Computed values

## PtHgF6 (R-3), lattice parameters set to NiHgF6 values
DFT-PBEsol results
calculated smallest direct gap: 1.880 eV

## B2 CuTi
DFT-PBEsol results
volume: 14.1 Å³ per atom
measured: CuTi (P4/mmm): volume = 14.08 Å³/atom (diffraction)

## Sn2VSSe5 (P3m1)
DFT (LDA) results
density of states within about 0.2 eV of the Fermi level: 0.476 states/eV per atom
spin polarisation near the Fermi level: 75.49 %
largest spin moment on one atom: 1.253 μB

## Fe5Ga2Sn (I4/mmm)
DFT-r2SCAN results
net magnetic moment: 1.45 μB per atom

## Mn3Pt4Cu (P4/mmm)
DFT (LDA) results
remark: not the ground state
density of states within about 0.2 eV of the Fermi level: 0.913 states/eV per atom
spin polarisation near the Fermi level: 16.37 %
largest spin moment on one atom: 3.347 μB

## GaAlN2 (P3m1), P3m1-type order, 50% pairs of dissimilar atoms
PET-OMAD-S (machine-learned potential) results
volume: 10.9 Å³ per atom

## V2ZrTiSi4 (Pm)
MS2 results
density of states within about 0.2 eV of the Fermi level: 0.581 states/eV per atom

## MgHg3S4 (R3m), +0.8% (0001) biaxial strain
BLYP+D3(BJ) results
volume: 25.9 Å³ per atom

## C6H3Cl2NO2 (P21/m), at 6 GPa
PBEsol+D3 results
hole mass (harmonic mean over directions): 3.232 m_e

## Au12Zn3Cu (Im-3m), +1.2% (001) biaxial strain
DFT-PBEsol results
remark: doubtful: the k-mesh, or the interpolation on it, may be too coarse
density of states within about 0.4 eV of the Fermi level: 0.326 states/eV per atom

## Co2SbAsO6 (Cmcm)
DFT-r2SCAN results
largest spin moment on one atom: 2.680 μB

## Mg5S3Te2 (Immm)
DFT-PBEsol results
shear modulus (Hill average): 42.03 GPa
Young's modulus (Hill average): 103.1 GPa
Poisson's ratio (Hill average): 0.227
longitudinal speed of sound in a polycrystal: 5.599 km/s
transverse speed of sound in a polycrystal: 3.328 km/s

## Pd3Ag2 (P4/mmm), +2% (001) biaxial strain
DFT-r2SCAN results
volume: 15.9 Å³ per atom

## Tl3Bi3Te5Se (Cm)
r2SCAN+SOC results
remark: doubtful: it includes the strain energy of another functional's geometry
formation energy: -0.27 eV per atom

## CoAlCl6 (C2/m)
optB88-vdW results
energy relative to the C2 order: -0.797 meV/atom

## β-PbO, uniaxial strain ε = +1.6% along [001]
rev-vdW-DF2 results
energy relative to the unstrained cell: 1.128 meV/atom
uniaxial stress, positive in tension: 1.185 GPa